Computed values

formula, space group, system, measured, theory, result
AlAs, -, "slab cut parallel to the (110) plane, thickness ≈ 8 Å, Sb substituted for the outermost As", -, PBE0@PBE, calculated Eg^dir 2.145 eV
stishovite (SiO2), P42/mnm, -, "optical gap = 8.75 eV (single crystal, 290 K, optical absorption threshold)", HSE06@PBE, calculated E_gap 7.85 eV